DFT results

We ran RPBE on Cs2BrI (P4/mmm, no. 123) and found that its atomic volume is 53 Å3/atom. We ran mBJ on Pb2ZrTiO6 (Pmm2, no. 25) (sheared by +4.5% between the [001] and [100] axes) and found that its computed minimum direct band gap is 3.110 eV. We ran PBE on KNbO2S (P4mm, no. 99) ((001) plane strained biaxially by +4.5%) and found that its lowest ω_opt(Γ) (< 0 if imaginary) is -240.2 cm⁻¹, its average high-frequency dielectric constant is 5.158 and its static refractive index n(0) averaged over directions is 2.271. When kyanite (Al2SiO5) is calculated with MACE-MPA-0 (machine-learned potential), the atomic volume is 10 Å3/atom. Experiment gives it a volume of 9.14 Å³/atom (diffraction). When ScTaO4 (Cmmm) is calculated with MACE-MPA-0+D3(BJ) (machine-learned potential), the atomic volume is 12 Å3/atom. We ran MACE-MPA-0 (machine-learned potential) on TlInP2 (P4/mmm, no. 123) (remark: without LO-TO splitting) and found that its highest phonon wavenumber at q = 0 (without LO–TO splitting) is 331 cm⁻¹. We ran PBE on Sn3Al (P4/mmm) (on the lattice of In3Al) and found that its mean NN distance is 3.130 Å and its average Sn-site bond length (12 nearest neighbors) is 3.325 Å. When MnAl (Pm-3m, no. 221) (sheared by +3% between the [110] and [001] axes) is calculated with PET-OMat-S (machine-learned potential), the strain energy is 4.145 meV per atom and the τ is 3.529 GPa. When InGa2Sb3 (P63mc, no. 186) is calculated with PBE, the lowest ω_opt(Γ) (< 0 if imaginary) is 24.79 cm⁻¹. When a freestanding sheet of Ga4Se3Te3 is calculated with revTPSS, the computed minimum direct band gap is 0.712 eV. When Nb2WRuO8 (Pmmm, no. 47) is calculated with PBEsol, the atomic volume is 11 Å3/atom. We ran PBE on orthorhombic ZnSiN2 ((010) plane strained biaxially by -2%) and found that its computed minimum direct band gap is 3.626 eV. When galena (PbS) (Fm-3m, no. 225) is calculated with PBE, the enthalpy of formation is -0.5 eV per atom. Experimentally, it has a formation enthalpy of -100.4 kJ/mol (298 K). We ran PBEsol on a sheet of Bi2Te2Se and found that its lowest ω_opt(Γ) (< 0 if imaginary) is 38.08 cm⁻¹. When B2NP (R3m, no. 160) (ε_biax = +2% in the (0001) plane, all other strains zero) is calculated with PET-MAD-S 1.6 (machine-learned potential) (remark: without LO-TO splitting), the highest phonon wavenumber at q = 0 (without LO–TO splitting) is 994 cm⁻¹. When Ni6AuHg (P-6m2, no. 187) ((11-20) plane strained biaxially by +1.5%) is calculated with PBEsol, the DOS near EF (about ±0.2 eV) is 1.422 states/eV per atom, the spin polarization near the Fermi level is -66.21 %, the maximum spin magnetic moment on a single atom is 0.429 μB, the strain energy is 4.488 meV per atom and the mean in-plane stress (negative in compression) is 4.078 GPa. We ran PBEsol on BaPbTi2O6 (Pmm2, no. 25) (+1% strain applied along the [001] axis) (remark: doubtful) and found that its electron effective mass m* is 0.69 m_e. When a freestanding sheet of LiGaSSe (with the lattice vectors of InGaSSe) is calculated with HSE06 (remark: doubtful), the electron affinity χ is 3.0 eV. When PbAl2TiO6 (P4/mmm, no. 123) is calculated with SCAN, the atomic volume is 10 Å3/atom. We ran PBEsol on Ge6SiO8 (P63mc, no. 186) (remark: doubtful: it includes the strain energy of another functional's geometry) and found that its enthalpy of formation is -1.5 eV per atom. When Sr2ZnWO6 (P21/c) (+1% biaxial strain in the (001) plane) is calculated with LDA, the strain energy is 1.445 meV per atom and the mean in-plane stress (negative in compression) is 2.088 GPa. We ran HSE06 on rock-salt NaBr (Fm-3m, no. 225) and found that its computed band-gap energy is 5.3 eV. Experiment gives it a band gap of 7.1 eV. We ran mBJ on PbGeO2 (Cm, no. 8) and found that its electron effective mass m* is 0.54 m_e. When cubic CsPbBr3 (sheared by +5.4% between the [110] and [001] axes) is calculated with PBEsol (remark: without LO-TO splitting), the highest phonon wavenumber at q = 0 (without LO–TO splitting) is 104 cm⁻¹. When a freestanding sheet of NiCl2 is calculated with PW91+U, the ionisation energy is 7.8 eV. When chalcopyrite MgSiAs2 is calculated with r²SCAN, the atomic volume is 23 Å3/atom. We ran HSE06 on Ba2ZrTiO6 (Fm-3m, no. 225) ((001) plane strained biaxially by +4.5%) and found that its computed band-gap energy is 3.4 eV. As measured, unstrained Ba2ZrTiO6 (alloy, Pm-3m) has a band gap of 3.3 eV (diffuse reflectance). We ran PBEsol on Ga3As2Sb (I-4m2) and found that its incompressibility is 63 GPa. When MgLa2O4 (I4/mmm, no. 139) is calculated with r²SCAN, the enthalpy of formation is -3.5 eV per atom. When Pb3GeTeSe3 (Cm, no. 8) is calculated with MACE-MPA-0 (machine-learned potential) (remark: without LO-TO splitting), the highest phonon wavenumber at q = 0 (without LO–TO splitting) is 159 cm⁻¹. We ran PBE on Pb2TiTaO6 (Pmm2) (at 1.5 GPa) and found that its DOS near EF (about ±0.2 eV) is 0.304 states/eV per atom, its spin polarization near the Fermi level is 23.62 % and its maximum spin magnetic moment on a single atom is 0.399 μB. When Sr2AlNbO6 (P4/mmm, no. 123) is calculated with PBEsol (remark: doubtful), the electron effective mass m* is 0.40 m_e.